When Al3 Fe1 Rh2 in P4/mmm, No. 123 is calculated with r²SCAN, the calculated band-gap energy is 0.0 eV. We ran MACE-MPA-0 (machine-learned potential) on NbTe4 in P4/mcc (-0.75% biaxial strain in the (100) plane) and found that its volume is 29 Å3/atom. Experiment gives unstrained NbTe4 (P4/mcc) a volume of 28.88 Å³/atom (diffraction). We ran PET-MAD-S 1.6 (machine-learned potential) on As7 In8 N1 in R3, No. 146 and found that its formation energy is -0.2 eV per atom. When Cd1 In2 S4 in R3m, No. 160 is calculated with r²SCAN+D3(BJ), the formation energy is -0.7 eV per atom. When Ba5 O1 P2 Se1 in P4/mmm, No. 123 is calculated with revTPSS, the conduction-band effective mass is 0.30 m_0. We ran HSE on Mg2 S2 Se3 Zn3 in Imm2, No. 44 (+2% biaxial strain parallel to (010)) and found that its unit cell dimension a is 4.090 Å, its unit-cell parameter b is 3.962 Å, its lattice constant c is 29.11 Å, its mass per unit volume is 3.842 g cm⁻³, its mean nearest-neighbor separation is 2.463 Å and its shortest bond length from Mg to its first coordination sphere is 2.465 Å. When NaAs4N3O6 in P6/mmm is calculated with rev-vdW-DF2, the volume is 16 Å3/atom. When Ag1 Hf3 Sb2 Zr3 in P-62m, No. 189 is calculated with r²SCAN, the DOS within ~0.2 eV of EF is 0.608 states/eV per atom. When C2 Fe1 Y2 in C2/m, No. 12 (-3% biaxial strain parallel to (001)) is calculated with r²SCAN, the DOS within ~0.2 eV of EF is 0.547 states/eV per atom, the spin polarization near the Fermi level is -14.25 % and the highest spin magnetic moment among all atomic sites is 1.324 μ_B. We ran r²SCAN on μ-Nb6Co7 in R-3m, No. 166 and found that its magnetization M is 0.8 μ_B/atom. When Al1 Ca2 Nb1 O6 in Fm-3m, No. 225 is calculated with BEEF-vdW (remark: doubtful), the directionally averaged hole effective mass (harmonic mean) is 1.217 m_0. When O1 Zn1 in R3m, No. 160 is calculated with GGA-PBEsol, the directionally averaged hole effective mass (harmonic mean) is 0.384 m_0. Experimentally, O1 Zn1 (wurtzite, P63mc) has a hole mass of 0.59 m_e. When Se1 Sn2 Te1 in P4/mmm, No. 123 (in the Ge2SeTe lattice) is calculated with GGA-PBEsol, the DOS within ~0.2 eV of EF is 0.167 states/eV per atom and the mean carrier speed at the Fermi energy is 5.270 10⁵ m/s. We ran r²SCAN+rVV10 on SnIn4Se7 in P-3m1 and found that its bulk modulus is 39 GPa. When C7H8N4Te in P21 is calculated with r²SCAN+D3(BJ), the calculated min. direct gap is 1.737 eV. We ran GGA-PBEsol on BaTiIrGa in F-43m and found that its formation energy is 0.1 eV per atom. When Ga1 Li2 Mn1 Se4 in P2/m, No. 10 (magnetic moments reversed on every other (001) plane) is calculated with r²SCAN, the magnetization M is 0.0 μ_B/atom. We ran PET-MAD-S 1.6+D3(BJ) (machine-learned potential) on Pt2 Se6 Sn1 in C2/m, No. 12 (+0.5% [010] uniaxial strain) and found that its volume is 23 Å3/atom. We ran DFT-LDA on Cu1 Mg7 O8 in P4/mmm, No. 123 and found that its DOS within ~0.4 eV of EF is 0.089 states/eV per atom, its spin polarization near the Fermi level is -50.61 % and its highest spin magnetic moment among all atomic sites is 0.476 μ_B. We ran r²SCAN on Ru1 Sc6 Te2 in P-62m, No. 189 (-2.25% [1-100] uniaxial strain) and found that its unit cell dimension a is 7.649 Å, its lattice constant c is 3.861 Å, its mass per unit volume is 5.209 g cm⁻³, its mean nearest-neighbor separation is 2.815 Å, its shortest bond length from Sc to its first coordination sphere is 2.575 Å and its maximum first-shell bond length around scandium is 3.508 Å. Experiment gives unstrained Ru1 Sc6 Te2 (P-62m) a = 7.719 Å (polycrystal, 295 K, powder X-ray diffraction). We ran HSE06+D3 on CO2-III in Cmce, No. 64 and found that its lattice constant c is 6.563 Å, its mass per unit volume is 1.605 g cm⁻³, its mean nearest-neighbor separation is 1.162 Å, its shortest bond length from O to its first coordination sphere is 1.162 Å and its maximum first-shell bond length around oxygen is 1.162 Å. Experimentally, CO2 (solid, Pa-3) has a density of 1.56 g/cm³ (solid). When At2 Cl1 La1 in R3m, No. 160 (+1% biaxial strain parallel to (0001)) is calculated with rev-vdW-DF2, the directionally averaged hole effective mass (harmonic mean) is 0.479 m_0, the strain energy per atom is 1.691 meV atom⁻¹ and the mean in-plane normal stress in the tension-positive convention is 0.731 GPa. We ran rVV10 on coronene (C24H12) (remark: without LO-TO splitting) and found that its highest phonon wavenumber at q = 0 (without LO–TO splitting) is 3118 cm⁻¹. We ran BEEF-vdW on TaCu3 in Pmmn and found that its DOS within ~0.4 eV of EF is 0.392 states/eV per atom. We ran optB88-vdW on FeCo in Pnma and found that its magnetization M is 2.0 μ_B/atom. In the lab, FeCo (CsCl type (B2), Pm-3m) shows a saturation moment per atom of 2.35 μB (atomically ordered). We ran DD-RSH-CAM on C17H22B10 in P-1, No. 2 (under 1.5 GPa) and found that its calculated band-gap energy is 3.4 eV. When Ge3 Pt1 Sr1 in I4mm, No. 107 is calculated with r²SCAN, the volume is 21 Å3/atom. When ScNbO4 in Cmmm is calculated with DFT-LDA, the lowest optical-branch frequency at the BZ center (negative for an imaginary mode) is -45.42 cm⁻¹. We ran PET-OMat-S (machine-learned potential) on Ga1 Sb1 and found that its bulk modulus is 46 GPa. As measured, it has a bulk modulus of 56.5 GPa. We ran RS-DDH on O1 Se3 Te1 in P1, No. 1 (under 2 GPa) and found that its calculated min. direct gap is 1.623 eV. When Ti2Co6B in Fm-3m is calculated with TM, the formation energy is -0.4 eV per atom. We ran PET-MAD-S 1.6 (machine-learned potential) on Cu1 Na2 S4 Sb1 in I-42m, No. 121 and found that its Hill-averaged shear modulus GH is 7.96 GPa, its VRH-averaged elastic modulus E is 22.35 GPa, its single-crystal elastic constant C11 is 46.56 GPa, its single-crystal elastic constant C12 is 35.79 GPa, its single-crystal elastic constant C13 is 29.86 GPa and its single-crystal elastic constant C33 is 64.48 GPa.